## chalcopyrite ZnGeAs2 (I-42d), neutral Zn vacancy
DFT-r2SCAN results
change of the net moment by a vacancy: 0.00 μB

## HgGaSbTe (Pmn21)
DFT-r2SCAN results
bulk modulus: 43 GPa

## ordered Cd0.2Zn0.8Te (I-4)
the study of doping limits (r2SCAN+rVV10, against HSE06's band edges) results
p-type doping limit above the valence-band top: -0.53 eV
n-type doping limit below the conduction-band bottom: 0.34 eV
lower doping limit: -0.53 eV

## cubic barium stannate, (100) surface plane
r2SCAN+rVV10 results
remark: from the mean of two faces 2.0 eV apart
semilocal ionisation energy: 5.05 eV
semilocal electron affinity: 3.40 eV
observed: BaSnO3 (Pm-3m): ionisation energy 7.01 eV, electron affinity 3.91 eV

## AgIn2I3 (Pnma), (012) surface plane
r2SCAN+rVV10 results
remark: perhaps lowered by a distortion
surface energy: 0.24 J/m2

## diyttrium carbide electride
r2SCAN+D4 results
bulk modulus: 66 GPa

## ScBC (P63/mmc)
r2SCAN+rVV10 results
shear modulus: 229 GPa
Young's modulus: 518 GPa

## SrGa2 (strontium digallide) (P6/mmm), (10-11) surface plane
r2SCAN+rVV10 results
work function: 3.44 eV

## RhSbAs (P21/c)
DFT-HSE06 results
computed least direct gap: 0.74 eV
computed band gap with spin-orbit coupling: 0.59 eV
observed: band gap 0.4 eV (ceramic, 300 to 500 K, approximate thermal gap, sintered sample, resistivity vs temperature), band gap 0.4 eV (ceramic, 300 to 500 K, thermal gap, approximate, resistivity vs temperature)

## Gd8Lu7VO24 (P-1)
DFT-r2SCAN results
shear modulus: 71 GPa
Young's modulus: 185 GPa

## Cu2GaBO4 (I-4)
DFT-HSE06 results
computed least direct gap: 1.71 eV
computed band gap with spin-orbit coupling: 1.51 eV

## RbNdS2 (R-3m)
r2SCANh results
volume: 29.5 Å³/atom
observed: volume 29.06 Å³/atom (293 K, diffraction)